{"formula": "GeSi3O8", "sg": "Cc", "xc": "DFT (r2SCAN)", "magnetic moment per atom [μB/atom]": 0.0}
{"formula": "Nb2VO3", "sg": "P4/mmm", "case": "double counting: following, bands: pbesol, kelvin: 600", "xc": "PBEsol+DMFT at 600 K, paramagnetic", "PM-state E_gap (DMFT) [eV]": 0.0, "long-time local moment from DMFT [μB]": 1.58, "instantaneous local moment from dynamical mean-field theory [μB]": 2.19}
{"formula": "Er3NiAl3Ge2", "sg": "P-62m", "experimental value": "volume 18.65 Å³/atom (295 K, diffraction)", "xc": "DFT (r2SCAN)", "volume [Å3/atom]": 19}
{"formula": "TaNbGe2As6", "sg": "Cm", "xc": "r²SCAN+rVV10", "enthalpy of formation [eV per atom]": -0.2}
{"formula": "Y3MgSn2", "sg": "P4/mmm", "xc": "DFT (r2SCAN)", "density ρ [g/cm3]": 5.34, "energy relative to competing phases [meV/atom]": 60, "atomization energy per atom [eV per atom]": 4.12, "electronic DOS g(EF) [per eV per atom]": 0.62}
{"formula": "Sn4SiO10", "sg": "P21", "xc": "r²SCAN+rVV10", "magnetic moment per atom [μB/atom]": 0.0}
{"formula": "copper molybdate", "sg": "I4_1md", "xc": "r²SCAN+U", "density ρ [g/cm3]": 5.69}
{"formula": "Be5SiP2", "sg": "I-4m2", "xc": "r²SCAN+rVV10", "density ρ [g/cm3]": 2.19, "atomization energy per atom [eV per atom]": 4.01}
{"formula": "lithium metaborate", "sg": "Cc", "case": "(010) face", "xc": "DFT (r2SCAN)", "ionization potential [eV]": 6.8}
{"formula": "NiPd8In3", "sg": "Fmmm", "xc": "DFT (r2SCAN)", "volume [Å3/atom]": 16}
{"formula": "MnCoGa2", "sg": "P4/mmm", "experimental value": "MnCoGa2 (Fm-3m): saturation moment per atom 0.335 μB (5 K, magnetometry)", "xc": "DFT (r2SCAN)", "magnetic moment per atom [μB/atom]": 0.0}
{"formula": "Ba2LuO5", "sg": "P1", "xc": "DFT (r2SCAN)", "enthalpy of formation [eV per atom]": -2.7}
{"formula": "EuNi3N3", "sg": "C2/c", "xc": "DFT (r2SCAN)", "magnetic moment per atom [μB/atom]": 0.9}
{"formula": "manganese(II) bromide", "sg": "P-3", "xc": "r²SCAN+U+rVV10", "shear elastic modulus [GPa]": 16, "Young modulus [GPa]": 40}
{"formula": "MnAg6O2", "sg": "P-3m1", "xc": "r²SCAN+rVV10", "magnetic moment per atom [μB/atom]": 0.0}
{"formula": "LiMn3", "sg": "Fm-3m", "case": "double counting: fixed, bands: pbesol, kelvin: 600", "xc": "PBEsol+DMFT at 600 K with a fixed double counting", "magnetic-ion contribution to the states at the poorer edge of the DMFT gap (0 if there is no gap or a wide band sets it) [%]": 0.00, "DMFT average long-lived local moment per Mn atom [μB]": 3.53}
{"formula": "YCo3Ti2N4", "sg": "C2/m", "xc": "DFT (r2SCAN)", "remark": "the magnetic order is undecided", "magnetic moment per atom [μB/atom]": 0.5}
{"formula": "Sb2Si3S6", "sg": "P-1", "xc": "DD-RSH-CAM with spin-orbit coupling", "calculated difference between the lowest direct and fundamental band gaps (E_dir − Eg) in DD-RSH-CAM [eV]": 0.46}
{"formula": "KBiO2", "sg": "Fdd2", "experimental value": "KBiO2 (C2/c): volume 18.92 Å³/atom (diffraction)", "xc": "optB86b-vdW", "volume [Å3/atom]": 18}
{"formula": "LiMgSc5V2N8", "sg": "R3m", "xc": "r²SCAN+DMFT at 600 K with a fixed double counting, paramagnetic", "PM-state E_gap (DMFT) [eV]": 0.0, "maximum root-mean-square z component of the instantaneous local moment in DMFT [μB]": 2.15, "largest long-lived local moment along one axis in paramagnetic DMFT [μB]": 1.42}
{"formula": "CoMn2O5(OH)", "sg": "Pmn2_1", "xc": "DFT (r2SCAN)", "shear elastic modulus [GPa]": 144, "Young modulus [GPa]": 352}
{"formula": "La6Cr6O17", "sg": "C2", "case": "(201) face", "xc": "r²SCAN+U", "surface energy γ [J m⁻²]": 1.5}
{"formula": "ZrRuO4", "sg": "I4_1md", "xc": "DFT (r2SCAN)", "bulk modulus B0 [GPa]": 229}
{"formula": "NiMo2Cl8", "sg": "C2/m", "xc": "r²SCAN+U+rVV10", "magnetic moment per atom [μB/atom]": 0.0}
{"formula": "CaFeO2", "sg": "I41/amd", "xc": "r²SCAN+U", "magnetic moment per atom [μB/atom]": 0.0}
{"formula": "BiUO4", "sg": "R-3m", "case": "(01-12) face", "xc": "DFT (r2SCAN)", "surface energy γ [J m⁻²]": 0.7}
{"formula": "CoPdSb", "sg": "P4/nmm", "xc": "DFT (r2SCAN)", "volume [Å3/atom]": 16}
{"formula": "Mn2Fe5GaN8", "sg": "I4/mmm", "case": "(100) face", "xc": "DFT (r2SCAN)", "electron work function [eV]": 5.0}
{"formula": "NaCaP", "sg": "P4/nmm", "xc": "hybrid DFT (HSE06)", "calculated smallest direct band-gap energy Eg,dir [eV]": 2.08}
{"formula": "Cu3AsO4", "sg": "I-42m", "xc": "hybrid DFT (HSE06)", "calculated smallest direct band-gap energy Eg,dir [eV]": 0.55}
{"formula": "SrAu5Al2As", "sg": "Pmma", "xc": "DFT-PBEsol", "volume [Å3/atom]": 19}
{"formula": "VCo3Be2", "sg": "Cmmm", "xc": "DFT (r2SCAN)", "maximum local magnetic moment [μB]": 0.68, "magnetisation μ0M [T]": 0.00, "magnitude of the spin polarisation of the Fermi-level density of states [%]": 0.00, "ferromagnetic stabilization energy relative to the lowest competing magnetic order [meV per magnetic atom]": -18}